Q: What does HSE06@PBE give for a freestanding sheet of LaLuGeI2 (+2.4% in-plane biaxial strain)?
A: The computed smallest direct gap is 1.150 eV.

As measured, Sn (I41/amd) has a volume of 27.05 Å³/atom (diffraction).
Task: estimate the GFN1-xTB (tight binding) result for Sn [#194].
Answer: volume 34.5 Å³/atom

Task: estimate the PET-OMat-S (machine-learned potential) result for the Th-Ni-Pb compound ThNiPb [#189].
Answer: bulk modulus 92 GPa

Q: What does PBE+U give for Sr2Ca2Co3F14 (strontium calcium cobalt fluoride) [#189]?
A: The volume is 13.5 Å³/atom.

Task: estimate the DFT (PBE) result for Pd2GeSi [#31] (uniaxial [010] strain of +2%).
Answer: distance from silicon to the furthest atom in its first coordination sphere 2.926 Å and average transverse strain -0.743 %

Q: What does DFT (r2SCAN) give for Ag2PbSnO4 (silver lead tin oxide) [#164] (P = 4 GPa)?
A: The DOS within ~0.2 eV of E_F is 0.316 states/eV per atom.

Q: What does DFT (PBEsol) give for the Fe-Pd-Pt compound FePdPt2 [#47] (+2.25% [010]/[100] shear strain)?
A: The mean NN distance is 2.677 Å, the d_min(Pt–first shell) is 2.677 Å and the distance from platinum to the furthest atom in its first coordination sphere is 2.738 Å.

Q: What does PET-MAD-S 1.6 (machine-learned potential) give for Na6CS [P-6m2]?
A: The formation energy from the elements is 0.04 eV per atom.